Relaxed structures from a DFT study of Be on Y's site in Y3Al5O12 (Ia-3d)

They can include metastable forms and reference structures, such as a clean host or a free molecule. Learned potentials proposed many of the starting structures, and made any amorphous part.

A periodic cell (Al20BeO48Y11, charge -1), relaxed in r2SCAN with forces of up to 0.16 eV/Å left:
80
Lattice="6.0052 6.0052 -6.0052 6.0052 6.0052 6.0052 6.0052 -6.0052 -6.0052" pbc="T T T"
O 11.997 0.645 -10.037
Al 9.014 -2.983 -9.012
Al 10.655 -0.003 -8.98
O 13.219 2.424 -8.613
O 9.443 1.213 -8.466
Al 11.983 3.018 -7.491
O 8.432 3.322 -7.245
O 7.796 -0.359 -6.637
O 6.59 -4.196 -6.373
O 11.382 1.794 -6.379
O 12.615 4.215 -6.362
Al 9.007 -1.504 -6.013
Y 9.021 1.486 -6.008
Al 9.034 4.482 -6.05
Y 15.039 4.517 -5.974
Al 6.077 5.989 -6
O 6.593 1.779 -5.68
O 7.815 5.623 -5.636
O 10.212 -0.387 -5.358
O 13.789 6.374 -5.392
O 8.399 -2.635 -4.781
O 14.417 2.667 -4.781
O 9.63 3.366 -4.813
Y 5.988 -2.92 -4.542
Al 6.013 2.98 -4.508
Y 11.993 3.005 -4.501
O 6.384 -0.586 -4.232
O 12.364 0.615 -4.217
O 11.57 5.449 -4.227
O 8.669 1.189 -3.633
O 15.45 4.828 -3.618
O 9.046 7.109 -3.55
O 4.768 2.395 -3.386
O 7.231 3.428 -3.38
O 13.239 8.391 -3.383
Be 7.427 6.947 -3.224
Al 3.026 -3.007 -3.022
Al 9.004 -2.976 -2.983
Y 4.494 0.028 -3.019
Al 7.511 0.019 -3.006
Y 10.512 0.009 -3.025
Al 8.983 3.015 -3.005
Al 10.358 5.968 -3.004
Y 13.508 6.022 -3.021
O 13.213 3.639 -2.657
O 4.811 -2.376 -2.648
O 10.808 2.341 -2.638
O 8.645 -1.202 -2.389
O 2.606 1.22 -2.413
O 9.458 4.663 -2.322
O 6.374 0.593 -1.795
O 11.573 6.623 -1.837
O 5.569 5.323 -1.678
Al 11.999 3.013 -1.52
Y 6.035 3.081 -1.54
Y 12.018 9.008 -1.51
O 8.395 2.581 -1.198
O 3.555 3.355 -1.223
O 9.601 8.656 -1.208
O 4.243 -0.384 -0.648
O 10.27 0.372 -0.477
O 7.776 6.407 -0.513
O 11.44 4.239 -0.379
Y 8.968 4.538 -0.104
Al 5.989 0.009 -0.009
Y 2.977 1.469 -0.034
Al 9.016 1.505 0.032
Al 6.027 5.994 -0.02
Al 11.99 6.025 -0.039
Al 8.998 7.518 0.014
O 5.363 1.785 0.356
O 6.633 4.2 0.405
O 11.43 10.227 0.382
O 10.228 6.384 0.594
O 9.651 2.656 1.207
Al 6.008 2.969 1.488
O 8.648 4.789 2.415
O 4.766 3.51 2.623
Al 7.497 5.993 2.988
O 6.329 5.374 4.17

A periodic cell (Al20BeO48Y11, charge +1), relaxed in r2SCAN with forces of up to 0.19 eV/Å left:
80
Lattice="6.0052 6.0052 -6.0052 6.0052 6.0052 6.0052 6.0052 -6.0052 -6.0052" pbc="T T T"
O 11.875 0.636 -10.152
Al 9.04 -2.96 -9.037
Al 10.624 0.024 -9.031
Al 9.045 2.987 -9.012
O 13.275 2.27 -8.617
O 9.435 1.197 -8.422
Al 12.034 2.991 -7.508
O 8.445 3.33 -7.253
O 7.804 -0.4 -6.587
O 6.603 -4.183 -6.434
O 11.408 1.81 -6.361
O 12.642 4.225 -6.397
Al 9.037 4.496 -6.058
Al 9.035 -1.529 -5.977
Al 6.022 0.002 -6.001
Y 9.033 1.487 -6.025
Y 15.054 4.535 -5.974
Al 6.076 5.998 -6.003
O 6.619 1.779 -5.673
O 7.836 5.669 -5.661
O 10.262 -0.388 -5.423
O 13.804 6.392 -5.415
O 14.446 2.699 -4.786
O 9.612 3.395 -4.801
O 8.474 -2.751 -4.748
Y 6.022 -3.022 -4.547
Al 6.013 2.987 -4.524
Y 12.027 3.013 -4.52
O 6.412 -0.628 -4.219
O 12.347 0.652 -4.173
O 11.605 5.423 -4.238
O 8.683 1.185 -3.651
O 15.466 4.835 -3.618
O 4.788 2.406 -3.383
O 7.232 3.449 -3.391
O 13.237 8.4 -3.396
Al 8.941 2.948 -3.074
O 8.735 6.107 -3.051
Y 4.525 0.011 -3.03
Al 7.505 0.05 -3.016
Y 10.534 0.052 -2.989
Al 10.56 5.919 -2.961
Y 13.572 6.024 -3.02
Al 8.943 -2.827 -2.91
Be 7.015 6.517 -2.82
O 4.85 -2.419 -2.666
O 10.759 2.498 -2.652
O 13.237 3.655 -2.656
O 8.624 -1.151 -2.366
O 2.634 1.236 -2.441
O 9.279 4.842 -2.349
O 5.911 5.608 -1.875
O 6.393 0.661 -1.803
O 11.639 6.621 -1.816
Y 6.065 3.058 -1.55
Al 12.005 3.051 -1.53
Y 12.055 9.028 -1.509
O 3.633 3.42 -1.251
O 8.446 2.671 -1.217
O 9.588 8.635 -1.244
O 4.263 -0.39 -0.677
O 10.271 0.392 -0.563
O 11.377 4.25 -0.398
O 7.815 6.394 -0.365
Y 2.961 1.464 -0.202
Al 6.009 0.012 -0.038
Al 9.031 1.523 -0.006
Al 6.056 6.04 0.013
Al 9.041 7.532 0.038
Y 8.949 4.544 0.084
O 5.324 1.757 0.384
O 6.575 4.204 0.379
O 11.427 10.229 0.364
O 10.271 6.396 0.618
O 9.648 2.622 1.228
Al 5.978 2.966 1.489
O 8.658 4.79 2.41
O 4.73 3.473 2.642
Al 7.507 6.003 2.99
O 6.346 5.364 4.161

A periodic cell (Al20BeO48Y11, charge +3), relaxed in r2SCAN with forces of up to 0.59 eV/Å left:
80
Lattice="6.0052 6.0052 -6.0052 6.0052 6.0052 6.0052 6.0052 -6.0052 -6.0052" pbc="T T T"
O 11.922 0.58 -10.116
Al 9.016 -2.97 -8.965
Al 10.638 -0.042 -9.026
Al 9.059 2.944 -9.012
O 13.203 2.288 -8.637
O 9.471 1.17 -8.428
Al 12.001 2.943 -7.5
O 8.47 3.317 -7.248
O 7.792 -0.407 -6.647
O 12.604 4.175 -6.374
O 6.599 -4.214 -6.341
O 11.424 1.743 -6.348
Al 9.008 -1.52 -5.997
Y 9.035 1.446 -6.046
Al 9.041 4.425 -6.01
Y 14.98 4.517 -6.037
Al 5.991 5.95 -5.951
Al 11.999 5.968 -5.998
O 6.691 1.75 -5.719
O 7.756 5.514 -5.51
O 10.246 -0.409 -5.407
O 13.774 6.38 -5.417
Al 5.329 2.45 -4.879
O 8.371 -2.629 -4.785
O 14.454 2.676 -4.766
O 9.556 3.32 -4.729
Y 5.996 -2.951 -4.514
Y 12.077 2.968 -4.499
O 6.338 -0.601 -4.242
O 12.366 0.58 -4.17
O 11.569 5.381 -4.217
O 9.112 7.165 -3.655
O 8.628 1.191 -3.589
O 15.435 4.796 -3.598
O 13.267 8.361 -3.378
Be 7.448 6.781 -3.297
O 4.848 2.4 -3.242
O 7.744 5.057 -3.074
Al 10.418 6.118 -3.106
Al 8.981 -3 -3.009
Y 10.525 -0.091 -2.997
Al 7.482 -0.031 -3.014
Al 9.193 2.796 -2.991
Y 13.536 5.985 -3.022
Y 4.508 -0.048 -2.897
O 4.817 -2.415 -2.64
O 10.862 2.383 -2.607
O 13.246 3.617 -2.616
O 9.064 4.77 -2.631
O 8.617 -1.238 -2.42
O 2.645 1.215 -2.384
O 6.39 0.583 -1.767
O 11.542 6.587 -1.838
O 5.68 5.278 -1.735
Al 12.044 3.024 -1.472
Y 12.114 9.042 -1.546
Y 6.006 2.962 -1.447
O 8.421 2.67 -1.289
O 9.545 8.63 -1.262
O 3.626 3.361 -1.193
O 4.206 -0.402 -0.591
O 10.246 0.349 -0.561
O 11.3 4.269 -0.413
O 7.818 6.317 -0.421
Al 12.04 5.994 -0.069
Y 2.954 1.486 -0.028
Al 9.004 1.49 -0.019
Al 6.046 5.972 0.044
Al 8.934 7.555 -0.034
Y 8.937 4.504 0.111
O 5.363 1.758 0.385
O 6.635 4.157 0.412
O 11.284 10.064 0.358
O 10.373 6.772 0.68
O 9.623 2.607 1.197
Al 6.014 2.945 1.519
O 8.673 4.789 2.383
O 4.789 3.541 2.642
Al 7.528 6.002 3.016
O 6.405 5.365 4.248

A periodic cell (Al20BeO48Y11, atomic moments summing to 0.9 μB), relaxed in r2SCAN with forces of up to 0.18 eV/Å left:
80
Lattice="6.0052 6.0052 -6.0052 6.0052 6.0052 6.0052 6.0052 -6.0052 -6.0052" pbc="T T T"
O 11.999 0.641 -10.028
Al 9.019 -2.984 -9.018
Al 10.641 0.002 -9.003
O 13.219 2.43 -8.62
O 9.444 1.206 -8.458
Al 11.982 3.017 -7.493
O 8.434 3.323 -7.243
O 7.787 -0.362 -6.635
O 6.588 -4.192 -6.367
O 11.388 1.786 -6.383
O 12.614 4.214 -6.363
Al 8.999 -1.506 -6.014
Y 9.017 1.486 -6.019
Al 9.036 4.482 -6.048
Y 15.035 4.512 -5.98
Al 6.078 5.992 -6.007
O 6.592 1.787 -5.668
O 7.815 5.624 -5.633
O 10.219 -0.387 -5.383
O 13.79 6.371 -5.394
O 8.399 -2.639 -4.783
O 14.421 2.657 -4.788
O 9.629 3.365 -4.808
Y 5.984 -2.909 -4.545
Al 6.008 2.996 -4.512
Y 12.006 3.003 -4.505
O 6.377 -0.589 -4.235
O 12.366 0.616 -4.216
O 11.571 5.442 -4.223
O 8.658 1.195 -3.632
O 15.451 4.824 -3.625
O 9.043 7.098 -3.552
O 4.787 2.401 -3.379
O 7.251 3.45 -3.369
O 13.238 8.39 -3.378
Be 7.426 6.968 -3.241
Al 3.023 -3.01 -3.015
Al 9.002 -2.966 -2.984
Y 4.492 0.025 -3.013
Al 7.506 0.012 -3.01
Y 10.514 0 -3.015
Al 9.002 2.985 -3.008
Al 10.377 6 -3.016
Y 13.511 6.017 -3.018
O 13.221 3.635 -2.658
O 4.807 -2.377 -2.648
O 10.8 2.369 -2.636
O 8.645 -1.198 -2.393
O 2.614 1.224 -2.412
O 9.455 4.671 -2.327
O 6.378 0.6 -1.795
O 11.572 6.631 -1.834
O 5.565 5.306 -1.686
Y 6.03 3.022 -1.507
Al 12.01 3.013 -1.52
Y 12.023 9.016 -1.506
O 8.404 2.595 -1.198
O 3.576 3.368 -1.228
O 9.599 8.652 -1.217
O 4.246 -0.385 -0.644
O 10.272 0.373 -0.489
O 7.767 6.389 -0.531
O 11.413 4.245 -0.402
Al 5.991 0.002 -0.007
Y 2.975 1.47 -0.043
Al 9.017 1.5 0.028
Y 8.958 4.524 -0.035
Al 6.023 5.997 0.001
Al 11.986 6.031 -0.038
Al 8.999 7.515 -0.001
O 5.363 1.777 0.372
O 6.625 4.197 0.402
O 11.429 10.239 0.387
O 10.218 6.381 0.593
O 9.65 2.643 1.214
Al 6.006 2.971 1.497
O 8.642 4.788 2.406
O 4.765 3.522 2.626
Al 7.5 5.998 2.992
O 6.328 5.379 4.168

A periodic cell (Al20BeO48Y11, charge +1), relaxed in r2SCAN with forces of up to 0.49 eV/Å left:
80
Lattice="6.0052 6.0052 -6.0052 6.0052 6.0052 6.0052 6.0052 -6.0052 -6.0052" pbc="T T T"
Al 12.015 0.019 -11.953
O 11.632 0.755 -10.295
Al 10.484 0.088 -9.264
Al 9.01 -2.994 -8.983
Al 14.942 2.985 -8.98
O 13.197 2.611 -8.623
O 9.424 1.19 -8.411
Al 11.978 3.017 -7.486
O 8.39 3.362 -7.207
O 7.79 -0.359 -6.592
O 6.662 -4.216 -6.379
O 11.429 1.747 -6.364
O 12.562 4.229 -6.327
Al 9.033 -1.481 -5.999
Y 9.008 1.495 -6.012
Al 9.012 4.48 -5.986
Y 14.96 4.512 -6.037
Al 11.979 5.996 -5.964
Al 12.085 0.088 -5.73
O 6.574 1.793 -5.64
O 10.27 -0.34 -5.442
O 13.785 6.387 -5.379
O 7.814 5.559 -5.221
O 8.433 -2.611 -4.794
O 14.405 2.669 -4.763
O 9.631 3.329 -4.794
Al 5.854 2.96 -4.558
Y 6.024 -2.997 -4.464
Y 12.015 3.045 -4.466
O 6.357 -0.579 -4.204
O 11.612 5.419 -4.181
O 12.345 0.669 -4.049
O 8.613 1.25 -3.586
O 15.413 4.79 -3.601
O 9.165 7.119 -3.592
Be 8.066 5.731 -3.533
O 7.17 3.497 -3.43
O 13.208 8.416 -3.361
O 4.767 2.372 -3.339
Y 4.476 -0.028 -2.997
Al 7.489 0.005 -2.99
Al 9.082 2.995 -2.987
Al 10.447 6.034 -2.993
Y 13.486 6.008 -2.967
Y 10.486 0.029 -2.89
O 6.671 4.822 -2.829
O 4.733 -2.382 -2.602
O 10.801 2.435 -2.589
O 13.241 3.632 -2.605
O 9.227 4.819 -2.586
O 8.653 -1.164 -2.367
O 2.644 1.239 -2.341
O 6.357 0.599 -1.759
O 11.595 6.614 -1.785
Y 6.023 2.881 -1.465
Al 12.033 3.021 -1.466
Y 11.988 9.015 -1.503
O 8.391 2.654 -1.229
O 3.681 3.425 -1.216
O 9.586 8.631 -1.203
O 4.183 -0.36 -0.579
O 10.207 0.395 -0.586
O 11.377 4.235 -0.372
O 7.724 6.38 -0.412
Y 2.971 1.512 0.037
Al 8.987 1.529 0.015
Y 8.952 4.552 -0.038
Al 11.982 6.005 0.011
Al 8.969 7.518 0.023
O 6.508 4.245 0.33
O 5.375 1.776 0.411
O 11.348 10.248 0.389
O 10.207 6.391 0.611
O 9.553 2.681 1.219
Al 5.974 3.02 1.516
O 8.583 4.821 2.409
O 4.754 3.583 2.657
Al 8.984 3.035 2.997
Al 7.509 6.03 3.105
O 6.39 5.394 4.307

A periodic cell (Al20BeO48Y11, atomic moments summing to 0.9 μB), relaxed in r2SCAN with forces of up to 0.19 eV/Å left:
80
Lattice="6.0052 6.0052 -6.0052 6.0052 6.0052 6.0052 6.0052 -6.0052 -6.0052" pbc="T T T"
O 11.555 0.691 -10.395
Al 10.598 0.046 -9.095
O 13.186 2.212 -8.556
O 9.412 1.218 -8.455
Al 11.97 3.033 -7.508
O 8.431 3.345 -7.269
O 7.795 -0.38 -6.642
O 6.629 -4.21 -6.46
O 11.397 1.815 -6.36
O 12.63 4.226 -6.406
Al 9.025 4.49 -6.058
Al 8.994 -1.521 -6.03
Al 11.982 0.007 -5.967
Y 8.997 1.491 -6.039
Y 15.036 4.514 -6.038
O 6.599 1.777 -5.705
O 7.772 5.62 -5.62
O 10.228 -0.386 -5.464
O 13.825 6.363 -5.421
O 8.367 -2.647 -4.802
O 14.434 2.662 -4.816
O 9.624 3.374 -4.832
Y 6.013 -3.072 -4.561
Al 6.009 2.995 -4.562
Y 12.014 3.038 -4.516
O 6.372 -0.599 -4.259
O 11.643 5.402 -4.253
O 12.385 0.603 -4.239
O 8.675 1.171 -3.656
O 9.433 7.247 -3.693
O 15.452 4.796 -3.598
O 4.799 2.39 -3.415
O 7.251 3.441 -3.431
O 13.232 8.409 -3.423
Al 7.511 -0.016 -3.051
Al 9.001 3.013 -3.053
Y 4.508 0.002 -3.042
Y 10.509 -0.011 -3.029
Al 3.032 3.016 -3.021
Al 10.467 5.989 -3.046
Y 13.534 6.002 -3.034
Al 9.021 8.965 -3.039
O 4.817 -2.395 -2.689
O 10.803 2.406 -2.678
O 13.247 3.629 -2.668
O 8.608 -1.27 -2.446
O 2.646 1.223 -2.438
O 9.431 4.737 -2.383
Be 7.111 6.686 -2.038
O 5.861 5.674 -1.893
O 6.396 0.603 -1.827
O 11.634 6.587 -1.835
Y 6.066 2.992 -1.58
Al 12.02 3.018 -1.551
Y 12.024 9 -1.554
O 9.628 8.636 -1.259
O 8.409 2.619 -1.247
O 3.645 3.378 -1.232
O 10.211 0.362 -0.7
O 4.245 -0.383 -0.646
O 7.798 6.465 -0.627
O 11.41 4.205 -0.394
Y 9.009 4.505 -0.071
Al 6.018 0.007 -0.031
Y 2.988 1.47 -0.01
Al 9.025 1.496 -0.037
Al 12.011 5.993 -0.043
Al 9.061 7.542 -0.003
O 5.44 1.788 0.308
O 6.601 4.244 0.302
O 11.394 10.211 0.318
O 10.222 6.364 0.569
O 9.6 2.659 1.163
Al 6.017 3.003 1.442
O 8.642 4.794 2.367
O 4.788 3.597 2.572
Al 9.016 3.001 2.954
Al 7.519 6.009 2.983
O 6.361 5.375 4.158
Al 6.009 6.009 5.961

A periodic cell (Al20BeO48Y11, charge -1), relaxed in r2SCAN with forces of up to 0.34 eV/Å left:
80
Lattice="6.0052 6.0052 -6.0052 6.0052 6.0052 6.0052 6.0052 -6.0052 -6.0052" pbc="T T T"
O 11.859 0.314 -10.144
Al 10.594 -0.058 -8.938
O 13.227 2.584 -8.621
O 9.439 1.205 -8.445
Al 12.011 3.011 -7.479
O 8.417 3.332 -7.22
O 7.808 -0.358 -6.623
O 11.388 1.796 -6.354
O 6.6 -4.256 -6.324
O 12.595 4.22 -6.322
Al 9.018 -1.494 -6.002
Al 6.003 -0.017 -6.001
Y 9.022 1.478 -6.002
Al 9.05 4.458 -6.028
Y 14.998 4.501 -6.005
Al 12.001 6.012 -5.983
O 6.615 1.77 -5.633
O 7.787 5.525 -5.401
O 13.794 6.374 -5.388
O 10.201 -0.362 -5.332
O 8.398 -2.604 -4.789
O 14.427 2.663 -4.762
O 9.627 3.358 -4.779
Y 6.066 -2.993 -4.455
Al 5.955 2.962 -4.531
Y 12.014 2.991 -4.47
O 6.388 -0.603 -4.2
O 12.347 0.623 -4.175
O 11.619 5.418 -4.195
Be 7.118 5.317 -3.969
O 9.415 7.27 -3.668
O 8.6 1.266 -3.585
O 15.403 4.783 -3.575
O 7.162 3.776 -3.485
O 13.233 8.372 -3.362
O 4.805 2.389 -3.342
Al 3.019 -3.015 -3.016
Y 4.491 -0.005 -2.995
Al 7.508 0.006 -2.976
Y 10.501 0.001 -3.001
Al 2.998 2.996 -2.971
Al 9.036 3.046 -2.979
Al 10.415 6.012 -2.989
Y 13.509 6.002 -2.994
Al 8.986 8.962 -2.988
O 4.78 -2.392 -2.613
O 10.799 2.369 -2.59
O 13.218 3.594 -2.604
O 8.673 -1.173 -2.363
O 2.628 1.207 -2.399
O 9.422 4.732 -2.35
O 6.36 0.578 -1.772
O 11.621 6.599 -1.78
O 5.537 5.306 -1.638
Al 12.013 2.987 -1.459
Y 6.002 3.085 -1.475
Y 11.992 8.964 -1.517
O 8.355 2.624 -1.227
O 3.579 3.33 -1.181
O 9.611 8.629 -1.197
O 4.208 -0.37 -0.591
O 10.222 0.379 -0.547
O 7.782 6.379 -0.405
O 11.447 4.209 -0.33
Al 11.978 -0.019 -0.055
Y 8.989 4.55 -0.063
Al 8.986 1.517 0.01
Al 6.03 6.002 0.01
Al 9.001 7.511 0.03
Y 3.006 1.491 0.1
O 11.381 10.181 0.327
O 5.413 1.798 0.353
O 6.625 4.2 0.43
O 10.248 6.392 0.624
O 9.641 2.627 1.209
Al 6.001 2.981 1.523
O 8.637 4.776 2.419
O 4.795 3.606 2.652
Al 7.507 6 2.994
O 6.373 5.397 4.218

A periodic cell (Al40BeO96Y23, charge -1), relaxed in r2SCAN:
160
Lattice="0 0 -12.0104 0 12.0104 0 12.0104 0 0" pbc="T T T"
Al 6.002 0.003 -12.008
Al 9.004 1.498 -12
Y 9.02 4.494 -11.999
Y 3.018 1.501 -11.929
O 5.428 1.794 -11.658
O 0.603 7.775 -11.659
O 11.379 10.184 -11.703
O 6.611 4.22 -11.644
O 7.794 0.358 -11.411
O 4.219 5.649 -11.417
O 10.225 6.373 -11.409
O 1.786 11.541 -11.423
O 9.657 2.603 -10.791
O 2.391 3.407 -10.816
O 8.41 8.635 -10.804
O 3.627 9.37 -10.819
Al 11.956 8.969 -10.556
Y 0.07 3 -10.452
Al 6.005 3.004 -10.507
Y 6.004 9.018 -10.514
O 11.856 0.318 -10.168
O 0.38 5.407 -10.225
O 6.384 6.611 -10.237
O 5.618 11.415 -10.228
Be 1.113 11.328 -10.001
O 3.426 1.288 -9.698
O 8.64 4.779 -9.627
O 2.602 7.272 -9.629
O 9.403 10.789 -9.619
O 1.152 9.791 -9.522
O 7.234 2.393 -9.386
O 4.804 3.637 -9.38
O 10.802 8.392 -9.374
Al 4.413 0.02 -9.021
Y 7.503 0.003 -9.018
Al 2.991 2.972 -9.006
Al 9.029 2.987 -9.009
Al 1.51 6.019 -9.006
Y 4.504 6.024 -9.01
Al 7.509 5.997 -9.021
Y 10.518 5.993 -8.997
Al 9.006 9.008 -9.01
Al 3.033 9.061 -9.019
Al 10.593 11.956 -8.955
O 7.222 9.615 -8.659
O 1.226 2.595 -8.628
O 10.785 3.62 -8.629
O 4.803 8.386 -8.648
O 9.432 1.202 -8.442
O 2.676 4.842 -8.397
O 8.642 7.211 -8.418
O 3.417 10.747 -8.392
O 5.621 0.61 -7.812
O 6.376 5.41 -7.799
O 0.363 6.598 -7.797
O 11.549 11.315 -7.667
Al 0.003 3.023 -7.489
Y 5.993 2.994 -7.517
Al 6.009 9.018 -7.519
Y 12.007 9.098 -7.508
O 2.348 8.643 -7.275
O 3.623 2.648 -7.213
O 8.412 3.363 -7.226
O 9.575 9.36 -7.222
O 10.215 5.637 -6.608
O 4.218 6.401 -6.61
O 7.805 11.655 -6.631
O 1.776 0.397 -6.418
O 11.384 1.805 -6.368
O 6.614 7.798 -6.386
O 5.43 10.231 -6.38
O 0.596 4.235 -6.341
Y 2.974 10.574 -6.11
Al 0.024 0.008 -6.021
Al 6.005 0.011 -6.025
Al 3.005 1.524 -5.989
Y 9.027 1.498 -6.012
Y 2.998 4.52 -6.021
Al 9.005 4.499 -6.007
Al 6.003 6.014 -6.014
Al 12.008 6.018 -6.011
Al 2.984 7.537 -6.037
Y 9.004 7.508 -6.012
Al 9.011 10.516 -6.009
O 11.393 7.804 -5.658
O 6.622 1.797 -5.641
O 5.403 4.227 -5.64
O 0.619 10.213 -5.601
O 4.245 0.394 -5.403
O 7.789 5.632 -5.404
O 1.785 6.397 -5.409
O 10.204 11.644 -5.351
O 2.41 2.673 -4.776
O 9.609 3.375 -4.782
O 3.595 8.669 -4.828
O 8.402 9.38 -4.793
Y 0.006 2.995 -4.495
Al 6.009 3.009 -4.511
Y 5.993 9.022 -4.524
Al 12.007 8.996 -4.51
O 0.328 0.632 -4.186
O 11.642 5.415 -4.215
O 5.64 6.616 -4.224
O 6.382 11.408 -4.227
O 8.634 1.221 -3.595
O 3.37 4.799 -3.595
O 9.373 7.213 -3.612
O 2.634 10.803 -3.595
O 4.797 2.407 -3.374
O 7.223 3.611 -3.371
O 1.21 8.387 -3.38
O 10.79 9.596 -3.373
Al 1.5 0.012 -3.024
Y 4.495 0.013 -3.028
Al 7.501 -0.001 -3.006
Al 3.004 3.004 -2.994
Al 9.009 3.002 -2.997
Y 1.505 6.005 -3.014
Al 4.506 6.015 -3.012
Y 7.505 6.002 -3.01
Al 10.506 6.001 -3.002
Al 3 9.019 -3.04
Al 9 9.004 -3.011
Y 10.501 12.007 -3.026
O 10.791 2.4 -2.609
O 1.213 3.603 -2.609
O 7.217 8.399 -2.644
O 4.79 9.616 -2.644
O 2.628 1.221 -2.407
O 9.377 4.788 -2.39
O 3.375 7.231 -2.42
O 8.632 10.793 -2.396
O 6.37 0.604 -1.793
O 5.635 5.407 -1.794
O 11.639 6.602 -1.787
O 0.369 11.4 -1.805
Al 0.003 2.988 -1.476
Y 6.003 3.002 -1.503
Al 6.005 9.008 -1.516
Y 12.006 8.981 -1.529
O 8.404 2.632 -1.203
O 3.621 3.359 -1.207
O 9.6 8.624 -1.227
O 2.401 9.359 -1.237
O 10.223 0.366 -0.577
O 1.795 5.642 -0.624
O 7.796 6.364 -0.612
O 4.217 11.65 -0.616
O 11.42 4.21 -0.351
O 5.406 7.795 -0.381
O 6.605 10.221 -0.378
O 0.593 1.756 -0.335
Al 11.983 11.996 -0.076
Al 3.011 4.511 -0.018
Al 0.005 5.988 -0.002
Al 6.01 6.005 -0.005
Y 3.005 7.502 -0.012
Al 9.005 7.496 -0.007
Al 3.049 10.477 -0.047
Y 8.999 10.498 -0.005

A periodic cell (Al40BeO96Y23, charge +1), relaxed in r2SCAN:
160
Lattice="0 0 -12.0104 0 12.0104 0 12.0104 0 0" pbc="T T T"
Al 8.992 1.486 -11.994
Al 3.007 4.439 -11.953
Y 9.006 4.491 -12.001
Al 5.996 5.977 -11.998
Al 9.003 7.492 -12.004
Al 0.037 11.977 -11.995
O 0.592 7.754 -11.667
O 5.313 1.738 -11.585
O 6.583 4.181 -11.61
O 11.399 10.207 -11.637
O 1.795 11.638 -11.633
O 7.763 0.355 -11.392
O 4.218 5.583 -11.362
O 10.218 6.36 -11.398
O 9.622 2.607 -10.78
O 8.396 8.636 -10.793
O 3.595 9.366 -10.797
O 2.455 3.216 -10.719
Al 5.978 2.956 -10.49
Y 12.006 2.968 -10.526
Y 6.006 8.982 -10.52
Al 11.992 8.966 -10.53
O 0.377 5.367 -10.217
O 6.364 6.606 -10.202
O 5.579 11.398 -10.207
O 11.846 0.627 -10.136
O 8.646 4.777 -9.602
O 2.664 7.166 -9.637
O 9.432 10.811 -9.608
O 7.22 2.383 -9.365
O 10.768 8.384 -9.388
O 1.207 9.421 -9.401
O 4.726 3.477 -9.344
Al 2.917 8.926 -9.073
Y 7.551 0.001 -9.009
Al 10.592 0.007 -9.026
O 2.713 0.099 -9.049
Al 9.024 2.99 -9.002
Al 1.474 6.034 -9.015
Y 4.516 6.025 -8.99
Al 7.512 5.991 -8.999
Y 10.506 6.011 -9.007
Al 9.017 9.005 -9.012
Al 2.924 3.158 -8.894
Al 4.538 11.899 -8.932
Be 0.979 0.514 -8.809
O 1.24 2.253 -8.592
O 10.831 3.583 -8.647
O 4.753 8.471 -8.646
O 7.221 9.627 -8.649
O 9.416 1.196 -8.415
O 2.595 4.833 -8.373
O 8.627 7.218 -8.391
O 3.24 10.836 -8.343
O 11.891 11.609 -7.877
O 5.603 0.625 -7.797
O 6.366 5.373 -7.798
O 0.366 6.637 -7.799
Al 0.004 2.989 -7.487
Y 6.024 3.005 -7.484
Al 6.001 9.021 -7.511
Y 0.038 9.051 -7.547
O 3.565 2.622 -7.23
O 8.413 3.361 -7.225
O 2.432 8.668 -7.225
O 9.635 9.41 -7.241
O 10.227 5.626 -6.623
O 4.224 6.383 -6.62
O 7.775 11.649 -6.617
O 1.791 0.39 -6.387
O 0.626 4.219 -6.389
O 6.593 7.798 -6.387
O 5.365 10.248 -6.411
O 11.387 1.812 -6.347
Al 0.033 0.037 -5.989
Al 6.001 0 -5.981
Al 3.014 1.516 -5.953
Y 9.017 1.503 -5.994
Y 3.006 4.527 -5.953
Al 9.008 4.505 -6.009
Al 0 6.015 -6.016
Al 6.007 6.007 -5.998
Al 3.013 7.523 -6.009
Y 9.024 7.512 -6.014
Al 9.001 10.514 -6.017
Y 2.915 10.538 -5.912
O 11.395 7.79 -5.661
O 6.604 1.79 -5.632
O 5.391 4.214 -5.628
O 0.568 10.223 -5.639
O 10.233 11.645 -5.455
O 4.242 0.379 -5.375
O 7.79 5.64 -5.414
O 1.794 6.385 -5.408
O 2.412 2.672 -4.767
O 9.595 3.378 -4.783
O 3.605 8.635 -4.774
O 8.396 9.38 -4.802
Al 5.998 3 -4.489
Y 11.995 3.012 -4.495
Y 5.996 9.004 -4.507
Al 11.982 8.995 -4.516
O 0.322 0.627 -4.18
O 11.64 5.4 -4.231
O 5.633 6.603 -4.212
O 6.376 11.389 -4.21
O 8.625 1.209 -3.609
O 3.37 4.795 -3.602
O 9.371 7.211 -3.613
O 2.616 10.787 -3.588
O 4.784 2.398 -3.355
O 7.208 3.604 -3.354
O 1.199 8.393 -3.388
O 10.772 9.601 -3.38
Al 2.996 3.02 -3.004
Al 8.994 3 -2.996
Y 1.492 6 -3.001
Al 4.505 5.998 -2.989
Y 7.506 6 -2.997
Al 10.504 5.994 -3.01
Al 2.994 8.983 -2.995
Al 9 8.999 -3.004
Al 1.466 11.998 -3.003
Y 4.506 11.992 -3.008
Al 7.501 12.005 -2.991
Y 10.496 12.007 -2.998
O 10.767 2.402 -2.63
O 1.2 3.613 -2.629
O 7.213 8.395 -2.636
O 4.785 9.597 -2.635
O 2.616 1.209 -2.425
O 9.369 4.786 -2.389
O 3.36 7.198 -2.387
O 8.63 10.791 -2.379
O 6.367 0.609 -1.778
O 5.63 5.382 -1.773
O 11.644 6.575 -1.791
O 0.319 11.376 -1.815
Y 5.995 2.986 -1.488
Al 11.981 3.012 -1.511
Al 5.994 8.989 -1.5
Y 12.006 9.001 -1.512
O 8.388 2.619 -1.199
O 3.585 3.36 -1.212
O 9.604 8.621 -1.214
O 2.397 9.324 -1.227
O 1.79 5.569 -0.557
O 7.78 6.353 -0.58
O 4.228 11.608 -0.636
O 10.235 0.362 -0.531
O 0.583 1.795 -0.396
O 11.382 4.202 -0.352
O 5.389 7.765 -0.366
O 6.59 10.206 -0.357
Y 2.917 1.431 -0.171
Al 12.003 5.982 -0.002
Y 2.992 7.466 -0.014
Al 3 10.474 -0.029
Y 9.016 10.493 -0.001
Al 5.981 11.989 -0.008
